Computed values

Hf2Fe3Si in P63/mmc | DFT (r2SCAN) | bulk modulus: 168 GPa
ScMg2SbO6 in No. 146 | DFT (r2SCAN) | shear modulus μ: 84 GPa | Young's modulus E: 215 GPa
diyttrium triselenide in No. 70 | hybrid DFT (HSE06) | calculated band gap Eg: 2.15 eV
Pb3HgZr5 in No. 193 | DFT (r2SCAN) | ρ: 10.34 g/cm^3 | formation energy with respect to competing phases: -38 meV/atom | crystal binding energy relative to isolated atoms: 4.53 eV/atom | density of states at the Fermi energy: 0.65 per eV per atom
Ga2MgGeN4 in No. 121 | a photovoltaic cell's simulation (drift-diffusion, with HSE06's gap and AMSET on r2SCAN's bands) | power conversion efficiency under 520 nm laser illumination: 0.00 %
CoZnSi2O6 in No. 15 | the RPA on the spins' coupling (on r2SCAN+U's orbitals) (remark: too small to rank the orders) | RPA energy difference ΔE = E(AFM) − E(FM): -1 meV per magnetic atom
Cu3RhCa2 in No. 166 | DFT (r2SCAN) | bulk modulus: 90 GPa
GaTa5B2 in No. 140, (110) slab | DFT (r2SCAN) | surface formation energy: 3.02 J/m2
CuGdO2 in No. 166 | r2SCAN+U+rVV10 | ρ: 6.60 g/cm^3 | formation energy with respect to competing phases: 30 meV/atom
Ba4FeNbO8 in Cmmm | hybrid DFT (HSE06) | average volume per atom: 15.7 Å³ per atom
grattarolaite (Fe3O7P) | derived from the RPA on the spins' coupling (on r2SCAN+U's orbitals) | EFM − E_AFM for the lowest antiparallel configuration (RPA): 166 meV per magnetic atom
Tb2BC in No. 12 | DFT (r2SCAN) | average volume per atom: 19.3 Å³ per atom
MnZnS2 in No. 156, (11-20) slab | r2SCAN+U | ionization potential: 6.18 eV
zincblende beryllium selenide in No. 216 | r2SCAN+rVV10 | ρ: 4.28 g/cm^3 | formation energy with respect to competing phases: -943 meV/atom | crystal binding energy relative to isolated atoms: 4.24 eV/atom [expt.: density = 4.315 g/cm³ (sphalerite), cohesive energy = 725 kJ/mol (heats of formation)]
In4Co in No. 229 | DFT (r2SCAN) | net magnetization: 0.25 Bohr magnetons per atom
silver gallium ditelluride in No. 122 | hybrid DFT (HSE06) | bulk modulus calculated with the HSE06 hybrid functional: 44.6 GPa | HSE06 shear modulus G: 18 GPa | Young's modulus E from the HSE06 hybrid functional: 49 GPa [expt.: bulk modulus = 41.21 GPa (powder)]